formula  symmetry  case  theory  remark  effective mass of electrons [m_0]  measured
Cd3ZnF8  -  sheet  DFT (LDA)  -  0.56  -
SnGeS4  I-4  -  DFT-PBEsol  -  0.34  -
NbBiPb2O6  I4/m, no. 87  -  DFT-PBEsol  -  0.39  -
wurtzite SiC  -  -1.2% equibiaxial strain in (10-10)  DFT-PBEsol  -  0.35  unstrained SiC (alpha, wurtzite, P63mc): electron mass = 0.6 m_e (300 K)
Al2InP3  P3m1, no. 156  -3.6% (0001) biaxial strain, out-of-plane dimension fixed  DFT-PBE  -  0.33  -
MgSO4  Cmcm, no. 63  -1.5% (001) biaxial strain, out-of-plane dimension fixed  LAK  -  0.48  -
GaIn2ScO6  R3, no. 146  -  rSCAN  -  0.31  -
GaAlInN3  Cm, no. 8  -  PBEsol+D3  -  0.15  -
AlYN2  P3m1, no. 156  -  DFT-PBEsol  -  0.25  -
W2Pb6O10Br3Cl  Amm2, no. 38  -  DFT-PBE  -  1.61  -
Ga5InN6  Cm, no. 8  uniaxially strained by +3% along [100]  DFT-PBEsol  -  0.13  -
SnMgBi2O6  P4/mmm, no. 123  -  PBEsol+D3(BJ)  doubtful: the gap is so narrow that the bands may be inverted  0.17  -
MgCd2SSe2  P-3m1  -  DFT-PBE  -  0.22  -
TiZrBa2O6  P4/mmm, no. 123  +2% equibiaxial strain in (100)  DFT (LDA)  -  0.60  -
Al2AsSb  Pmm2, no. 25  -  DFT-r2SCAN  -  0.24  -
Zn2SeTe  P3m1, no. 156  -  DFT-PBEsol  -  0.09  -
spinel Ni2GeO4  -  -  DFT-PBE  -  0.81  -
thortveitite-type Mg2P2O7  -  -  DFT (LDA)  -  0.46  -
ZrO2  P4_2/nmc, no. 137  using the SnO2 cell parameters  DFT-PBEsol  -  0.86  -
TaLuO4  P-4m2, no. 115  -  DFT-PBE  doubtful  0.71  -
TaScO4  Pc, no. 7  external pressure of 12 GPa  TPSS  -  1.59  -
Ge3Si3N8  Cc, no. 9  external pressure of 5 GPa  DFT-PBE  -  0.39  -
AlRbPBr  Cc, no. 9  +1% equibiaxial strain in (100)  DFT-r2SCAN  -  0.31  -
Ga3B2N5  I-4m2, no. 119  sheared by +3% between the [001] and [110] axes  DFT-PBEsol  doubtful  0.44  -
Mo2SSe3  Pmn21  -1.6% biaxial strain in the (001) plane  r2SCAN+D3(BJ)  doubtful  0.53  -
GaLaSrO4  I4mm, no. 107  +0.75% equibiaxial strain in (110)  DFT-PBEsol  -  0.65  -
chalcopyrite InCuS2  I-42d, no. 122  -  rSCAN  doubtful: the gap is so narrow that the bands may be inverted  0.06  electron mass = 0.16 m_e
rhombohedral TiBaO3  -  -1% equibiaxial strain in (0001)  AM05  -  1.04  unstrained TiBaO3 (P4mm): electron mass = 6.5 m_e
Ca3AsSb  Pmm2  +1% biaxial strain in the (001) plane  LAK  -  0.78  -
CaF2  Fm-3m  +1% biaxial strain in the (001) plane, other dimensions held  DFT-PBEsol  -  0.54  -
Ge4SSe3  Pm  +1% uniaxial strain along [001]  GLLB-SC  -  0.27  -
W3MoS8  Imm2, no. 44  -1.6% equibiaxial strain in (001)  GFN1-xTB (tight binding)  -  0.98  -